HfNbB4 (space group Immm) / DFT (PBEsol) / V/N 9.4 Å³ per atom
WSiC2 (space group P63mc), neutral Si-on-C antisite (next to 3 Si and 1 W), 32-atom cell, from the pure elements / AM05 (remark: doubtful: it includes the strain energy of another functional's geometry) / defect formation enthalpy ΔHf 1.92 eV
rutile hafnium dioxide (space group P4_2/mnm, #136), neutral vacant Hf site, 24-site supercell / DFT (PBE) / calculated widest DOS gap near the Fermi level EF 3.741 eV / calculated ε(lowest unoccupied) − ε(highest occupied) 0.000 eV [expt.: undoped HfO2 (monoclinic, P21/c): band gap 5.7 eV]
F5 V1 Zn1 (space group C2/c, #15) / LDA+U / magnetization M 0.29 μB per atom
(11-20) C3 Ge1 Pb4 surface (space group P3m1, #156), 7.9 Å slab / DFT (PBE) / ionization potential 4.44 eV
(010) ordered W0.75Mo0.25Si2 surface (space group Cmmm, #65), 11.8 Å slab / MACE-MPA-0 (machine-learned potential) / surface formation energy 2.24 J/m^2
wurtzite GaN (space group P63mc) / DFT (PBEsol) / compression modulus 189 GPa [expt.: bulk modulus 202.4 GPa (experimental value quoted from Tsuchiya et al.)]
Janus SnSSe (space group P3m1), sheet, 1 layer / DFT (r2SCAN) (remark: doubtful) / CBM depth below vacuum 5.09 eV